compound  symmetry  case  method  result  lab value
TiGeSi  F222  -3% [100] uniaxial strain  DFT (PBEsol)  lattice constant a 4.735 Å; b 8.378 Å; c-axis length 8.703 Å; mass density 5.717 g cm⁻³; mean NN distance 2.569 Å; shortest Si nearest-neighbour distance 2.565 Å  -
ZrNb2N3  Immm  under biaxial strain of +2% in the (001) plane  DFT (r2SCAN)  lattice constant a 3.215 Å; b 4.529 Å; c-axis length 9.445 Å; mass density 7.706 g cm⁻³; mean NN distance 2.219 Å; shortest Zr nearest-neighbour distance 2.223 Å  -
Li2Rh2NiSi2  Pbam  -  DFT (PBE)  lattice constant a 6.876 Å; b 9.755 Å; c-axis length 2.821 Å  -
PbSiCSn  Cm  P = 0.5 GPa  DFT (PBEsol)  lattice constant a 26.76 Å; b 3.215 Å; c-axis length 5.736 Å; mass density 7.523 g cm⁻³; mean NN distance 2.260 Å  -
TaMo2N3  P-3m1  -  DFT (PBEsol)  lattice constant a 2.855 Å; c-axis length 17.10 Å; mass density 11.41 g cm⁻³; mean NN distance 2.173 Å; shortest Ta nearest-neighbour distance 2.190 Å; d_max from Ta to its first coordination shell 2.195 Å  -
half-Heusler MgNiBi  -  -  DFT (PBE)  lattice constant a 6.276 Å; mass density 7.844 g cm⁻³; mean NN distance 2.718 Å; shortest Bi nearest-neighbour distance 2.718 Å; d_max from Bi to its first coordination shell 2.718 Å  a = 6.166 Å (cubic fluorite-like)
1T-SnSe2  P-3m1  -3% [1-100] uniaxial strain  PBE+D3(BJ)  lattice constant a 3.762 Å; c-axis length 6.078 Å; mass density 6.053 g cm⁻³; mean NN distance 2.698 Å; shortest Sn nearest-neighbour distance 2.698 Å; d_max from Sn to its first coordination shell 2.731 Å  unstrained SnSe2 (P-3m1): a = 3.811, c = 6.137 Å (powder X-ray diffraction); unstrained SnSe2 (trigonal, P-3m1): density 6.01 g/cm³
In2Ga3As5  C2  -  DFT (PBEsol)  lattice constant a 13.00 Å; b 5.834 Å; c-axis length 9.195 Å; mass density 5.458 g cm⁻³; mean NN distance 2.490 Å; β (conventional cell) 134.8 degrees  -